Calculated properties

| crystal | space group | case | measured | functional | remark | computed electronic band gap [eV] |
|---|---|---|---|---|---|---|
| Sc2SiGeO7 | Cm, monoclinic | biaxially strained by -2.25% in the (001) plane | - | HSE06 | - | 6.6 |
| Ni3Sn | P63/mmc, hexagonal | biaxially strained by -0.8% in the (0001) plane | unstrained Ni3Sn (P63/mmc): band gap 0 eV (a metal, no gap) | vdW-DF3-opt1 | - | 0.0 |
| Be4S3O | Amm2, orthorhombic | - | - | r2SCAN+rVV10 | - | 2.9 |
| ScInGa2N4 | P2/m, monoclinic | [001] axis strained by +3%, remaining dimensions unchanged | - | PBEsol | - | 0.7 |
| NbSiAs | P4/nmm, tetragonal | - | band gap 0 eV (PbFCl type, a metal, no gap) | HSE03 | - | 0.0 |
| zinc-blende BP | F-43m | - | band gap 2.0 eV (zinc blende) | HSE06 | - | 2.0 |
| EuLaZn3In | P3m1, trigonal | - | - | HSE03 | - | 0.0 |
| FrCuO2 | Cmcm, orthorhombic | - | - | HSE06 | - | 2.9 |
| GeS2-II | - | at the lattice parameters of SiS2 | unstrained GeS2 (amorphous): optical gap 3.15 eV | DD-r2SCANH | - | 3.8 |
| ZnHfO3 | R-3, rhombohedral | - | - | GW (G₀W₀@r2SCAN) | - | 5.8 |
| Sc4Au6CuAg | I4mm, tetragonal | - | - | HSE06 | - | 0.0 |
| PbSi3 | P3m1, trigonal | - | - | HSE12s | - | 0.0 |
| CdI2-type GeI2 | P-3m1, trigonal | biaxially strained by +1.5% in the (0001) plane | unstrained GeI2 (P-3m1): band gap 2.59 eV (optical measurement) | r2SCAN+rVV10 | - | 2.1 |
| LaTaN2O | Pmc21, orthorhombic | - | LaTaN2O (perovskite): optical gap 2.0 eV (powder, from absorption onset wavelength, diffuse reflectance) | HISS+SOC | - | 2.4 |
| CsYSe2 | R-3m, rhombohedral | at the lattice parameters of CsLaSe2 | - | HSE03 | - | 2.8 |
| La2GeMoO8 | I-4, tetragonal | - | - | HSE06 | - | 4.1 |
| InAlSb2 | R3m | on the lattice of InGaSb2 | - | PBEsol | - | 0.4 |
| ZrPtSn | F-43m | +3% uniaxial strain along [001], other dimensions held | - | BEEF-vdW | - | 0.8 |
| WCo | Pmma, orthorhombic | biaxially strained by -0.75% in the (001) plane | - | r²SCAN | - | 0.0 |
| HfTiPtSe6 | P3m1 | - | - | HISS | doubtful | 0.6 |
| HfPt2Ga | P63/mmc, hexagonal | at the lattice parameters of TiPt2Ga | - | mBEEF | - | 0.0 |
| GaAl3N4 | P3m1, trigonal | - | Al0.75Ga0.25N (alloy, wurtzite, P63mc): band gap 5.25 eV (film, 300 K, deep-UV photoluminescence) | DSH | - | 5.4 |
| TiPtCu4 | F-43m | +3% shear strain between [110] and [001] | - | HSE06 | - | 0.0 |
| YAlO3 | Imma, orthorhombic | -2% axial strain in the [100] direction | - | HSE06 | - | 6.0 |